Calculated properties

## SnZrSr2O6 (P4/mmm, no. 123)
MACE-MPA-0 (machine-learned potential) results
remark: without LO-TO splitting
highest optical phonon frequency at Γ: 753 1/cm

## ordered Sn0.375Si0.625 (P-43m, no. 215)
PET-OMat-S (machine-learned potential) results
remark: without LO-TO splitting
highest optical phonon frequency at Γ: 411 1/cm

## TaTe2 (R-3m, no. 166), uniaxial strain ε = -3% along [11-20]
PBE+D3(BJ) results
remark: without LO-TO splitting
highest optical phonon frequency at Γ: 223 1/cm

## SeMoO6 (P4/mmm)
PET-MAD-S 1.6 (machine-learned potential) results
remark: without LO-TO splitting
highest optical phonon frequency at Γ: 802 1/cm

## NbTaAsP (Cm, no. 8)
SevenNet-l3i5 (machine-learned potential) results
remark: without LO-TO splitting
highest optical phonon frequency at Γ: 355 1/cm

## ordered W0.5Mo0.5 (Cmmm, no. 65), uniaxial strain ε = +0.8% along [001]
PET-OMat-S (machine-learned potential) results
remark: without LO-TO splitting
highest optical phonon frequency at Γ: 236 1/cm

## LiBSe2 (P3m1, no. 156), (0001) in-plane biaxial strain of +1.5%
MACE-MPA-0 (machine-learned potential) results
remark: without LO-TO splitting
highest optical phonon frequency at Γ: 653 1/cm

## IrLaSi3 (I4mm, no. 107), (001) in-plane biaxial strain of -1%
DFT-r2SCAN results
remark: without LO-TO splitting
highest optical phonon frequency at Γ: 382 1/cm

## In2Al3GaN6 (P3m1, no. 156)
PET-MAD-S 1.6 (machine-learned potential) results
remark: without LO-TO splitting
highest optical phonon frequency at Γ: 820 1/cm

## Ag3Li3Sn2 (Pmm2)
PET-OMAD-S (machine-learned potential) results
remark: without LO-TO splitting
highest optical phonon frequency at Γ: 398 1/cm

## B1 NaH, (001) in-plane biaxial strain of -1%
DFT-PBEsol results
remark: without LO-TO splitting
highest optical phonon frequency at Γ: 554 1/cm
experiment: unstrained NaH (Fm-3m): highest zone-centre phonon 500.3 cm⁻¹ (powder, zone-centre TO phonon)

## In2ZnS4 (I-4, no. 82)
SevenNet-l3i5 (machine-learned potential) results
remark: without LO-TO splitting
highest optical phonon frequency at Γ: 309 1/cm

## RhNiAl2 (P4/mmm), -1.2% uniaxial strain along [001]
MACE-MPA-0 (machine-learned potential) results
remark: without LO-TO splitting
highest optical phonon frequency at Γ: 376 1/cm

## GaIn2P3 (Imm2, no. 44), [010]–[001] shear strain: +4.5%
DFT-PBEsol results
remark: without LO-TO splitting
highest optical phonon frequency at Γ: 363 1/cm

## CoRhPt2Cu2 (Pmm2)
PET-OMat-S (machine-learned potential) results
remark: without LO-TO splitting
highest optical phonon frequency at Γ: 223 1/cm

## Al11Ni2TaTi2 (P4mm, no. 99)
EAM (force field) results
remark: without LO-TO splitting
highest optical phonon frequency at Γ: 305 1/cm